Computed values

As measured, NaBa4Al2B8O18Br3 (P42nm) has a volume of 13.98 Å³/atom (296 K, diffraction). r²SCAN predicts that tetragonal NaBa4Al2B8O18Br3 (space group P4_2nm) has a volume of 14.3 Å³ per atom.

r2SCAN+rVV10 predicts that monoclinic SrTeS3 (space group P2_1/m) has a volume of 25.1 Å³ per atom.

r2SCAN+U predicts that NaPb2PuO6 (space group R3) has a volume of 15.2 Å³ per atom.

r2SCAN+rVV10 gives Tl3La2AcSe6 (space group C2/m) a volume of 32.4 Å³ per atom.

r²SCAN predicts that LaRh2Sn (space group R-3m) has a volume of 21.6 Å³ per atom.

r²SCAN gives rhombohedral MgCu9In2 (space group R-3m) a volume of 14.1 Å³ per atom.

r²SCAN gives tetragonal Sr4Au (space group I4/m) a volume of 43.4 Å³ per atom.

As measured, Sb2Se3 (Pnma) has a volume of 27.09 Å³/atom (diffraction). r2SCAN+rVV10 predicts that orthorhombic antimony selenide has a volume of 29.8 Å³ per atom.

r2SCAN+rVV10 predicts that MgIn2Br3Cl (space group Immm) has a volume of 29.9 Å³ per atom.

r²SCAN predicts that FePd12Ga3 (space group P4/mmm) has a volume of 14.6 Å³ per atom.

In experiments on C5H4BrNO3 (Pna21), the volume is 12.06 Å³/atom (295 K, diffraction). r2SCAN+rVV10 gives orthorhombic C5H4BrNO3 (space group Pna2_1) a volume of 11.1 Å³ per atom.

r²SCAN predicts that orthorhombic Gd2YCuAl3Si2 (space group Amm2) has a volume of 19.4 Å³ per atom.

r2SCAN+rVV10 gives Ba2NiGa (space group R3m) a volume of 35.1 Å³ per atom.

In the lab, HfPdSi (Pnma) shows a volume of 16.05 Å³/atom (diffraction). r²SCAN predicts that HfPdSi (space group Pnma) has a volume of 16.0 Å³ per atom.

r²SCAN gives RbIrO4 (space group C2/c) a volume of 18.2 Å³ per atom.

r²SCAN gives Ba3Sr8Ca (space group P-31m) a volume of 58.0 Å³ per atom.